{"compound": "SnHfO4(100) surface", "space_group": "Cmmm", "system": "film thickness 10.2 Å", "method": "LAK", "remark": "doubtful: it includes the strain energy of another functional's geometry", "surface energy [J/m²]": 1.31}
{"compound": "W2B", "space_group": "I4/mcm", "system": "neutral W vacancy, under -2% of biaxial strain in the (001) plane, 24-atom cell, W-rich", "method": "GGA-PBE", "defect formation energy [eV]": 2.33}
{"compound": "Cu2O", "space_group": "Cmme", "system": "neutral Cu vacancy (site 2 of 2), under +2.4% of biaxial strain in the (110) plane, 24-atom cell, O-rich", "method": "SevenNet-0 (machine-learned potential)", "defect formation energy [eV]": -0.28}
{"compound": "BaSrAl8", "space_group": "C2/m", "method": "GGA-PBE", "density of states within about 0.4 eV of the Fermi level [states/eV per atom]": 0.287}
{"compound": "YSc2InN4", "space_group": "I4/mmm", "system": "S_N center (next to 1 In, 4 Sc and 1 Y), 1-in-16 replacement", "method": "SevenNet-0 (machine-learned potential)", "substitution energy [eV]": 0.39}
{"compound": "ZnCuAl4O8", "space_group": "F-43m", "method": "r²SCAN", "remark": "doubtful", "density of states within about 0.4 eV of the Fermi level [states/eV per atom]": 0.220, "spin polarisation near the Fermi level [%]": -98.32}
{"compound": "Co2HfSi2", "space_group": "I4/mmm", "method": "GGA-PBEsol", "volume [Å³ per atom]": 13.0}
{"compound": "CuSe2", "space_group": "Pa-3", "system": "Fe substituting for Cu, 1 in 8", "method": "r²SCAN", "remark": "doubtful", "density of states within about 0.4 eV of the Fermi level [states/eV per atom]": 0.545}
{"compound": "NbSe2", "space_group": "P63/mmc", "method": "LDA", "remark": "doubtful: it includes the strain energy of another functional's geometry", "energy of formation [eV per atom]": -0.90}
{"compound": "Al2Ni(11-20) surface", "space_group": "P-3m1", "system": "film thickness 7.0 Å", "method": "GGA-PBE", "remark": "doubtful: the k-mesh, or the interpolation on it, may be too coarse", "density of states within about 0.2 eV of the Fermi level [states/eV per atom]": 0.575}
{"compound": "Li2BiNbO6", "space_group": "C2/m", "method": "GGA-PBE", "mean electron mass [electron masses]": 0.67}
{"compound": "zinc-blende BP", "space_group": "F-43m", "system": "(110) surface, 8.0 Å film", "method": "HSE", "ionization potential [eV]": 6.18}
{"compound": "Ta2NbGe6", "space_group": "C222", "method": "LDA", "density of states within about 0.4 eV of the Fermi level [states/eV per atom]": 0.349}
{"compound": "GaTeCl", "space_group": "Pnnm", "system": "nanosheet, 1-layer-thick film", "method": "HSE06@PBE", "ionization potential [eV]": 7.01}
{"compound": "AlGa3F12", "space_group": "Im-3m", "method": "GGA-PBE", "remark": "doubtful: it includes the strain energy of another functional's geometry", "energy of mixing from AlF3 and GaF3 in the Pm-3m structure [meV/atom]": 6.974}
{"compound": "SrSnP(100) surface", "space_group": "P4/nmm", "system": "film thickness 8.6 Å", "method": "GGA-PBEsol", "work function [eV]": 3.39}
{"compound": "ZnSnO3", "space_group": "C2/m", "method": "rigid-ion Morse (force field)", "remark": "without LO-TO splitting", "top optical phonon [cm⁻¹]": 786}
{"compound": "L10 NiCu(110) surface", "space_group": "P4/mmm", "system": "film thickness 3.5 Å", "method": "LDA", "remark": "doubtful: it includes the strain energy of another functional's geometry", "surface energy [J/m²]": 2.42}
{"compound": "Fe3Ni", "space_group": "Fm-3m", "method": "WC", "net moment [μB per atom]": 2.16}
{"compound": "Co2GaAl", "system": "(110) film, about 8 Å thick, with Zn for the outermost Al", "method": "GGA-PBEsol", "net moment [μB per atom]": 0.10}
{"compound": "GeTe", "system": "(11-20)-oriented film, film thickness ~13 Å", "method": "r²SCAN", "calculated band gap [eV]": 0.83}
{"compound": "Mg5CdO6(100) surface", "space_group": "C2/m", "system": "film thickness 4.6 Å", "method": "GGA-PBE", "ionization potential [eV]": 3.80}
{"compound": "θ-Al2O3(001) surface", "space_group": "C2/m", "system": "film thickness 21.9 Å", "method": "GGA-PBEsol", "surface energy [J/m²]": 1.67, "experimental value": "Al2O3 (phase not stated): mean surface energy 0.905 J/m² (polycrystal)"}
{"compound": "β-Si3N4(0001) surface", "space_group": "P63/m", "system": "film thickness 5.8 Å", "method": "PBEsol+D3(BJ)", "electron affinity [eV]": 3.98, "experimental value": "Si3N4 (amorphous): electron affinity 2.1 eV"}
{"compound": "Si3C2Ge", "space_group": "C2", "method": "GGA-PBEsol", "volume [Å³ per atom]": 13.3}
{"compound": "monoclinic ZrO2(010) surface", "system": "film thickness 7.8 Å", "method": "GGA-PBE", "calculated smallest direct gap [eV]": 2.015, "experimental value": "bulk ZrO2 (monoclinic, P21/c): smallest direct gap 5.3 eV (electron energy loss spectroscopy)"}
{"compound": "InGaAlP3", "space_group": "P3m1", "system": "(11-20) surface, 5.9 Å film", "method": "HSE06@PBE", "electron affinity [eV]": 4.71}
{"compound": "SiO2(100) surface", "space_group": "I41/amd", "system": "film thickness 3.5 Å", "method": "r2SCAN+rVV10", "electron affinity [eV]": 2.59, "experimental value": "SiO2 (amorphous): electron affinity 0.9 eV (298 K)"}
{"compound": "Mg3ZnO4", "space_group": "P4/mmm", "system": "V_O^{×} center (site 3 of 3), +1.6% biaxial strain in the (001) plane, 32-atom supercell", "method": "LAK", "calculated widest gap near the Fermi level [eV]": 2.663, "calculated gap between filled and empty levels [eV]": 2.663}
{"compound": "PbB2SiO6", "space_group": "R-3", "system": "Li substituting for Pb, 1 in 4", "method": "GGA-PBE", "lattice constant a [Å]": 4.717, "lattice constant c [Å]": 16.22, "mean distance from the doped site to its 6 nearest neighbours [Å]": 2.467, "change in volume per atom [%]": -2.795}
{"compound": "ScCd3", "system": "(0001)-oriented film, t ≈ 7 Å, outermost Cd atoms replaced with Zn", "method": "GGA-PBEsol", "work function [eV]": 3.92}
{"compound": "Zr2N2ClBr", "space_group": "R3m", "system": "nanosheet, 2-layer stack", "method": "PBE+D3(BJ)", "remark": "doubtful", "electron affinity [eV]": 5.11}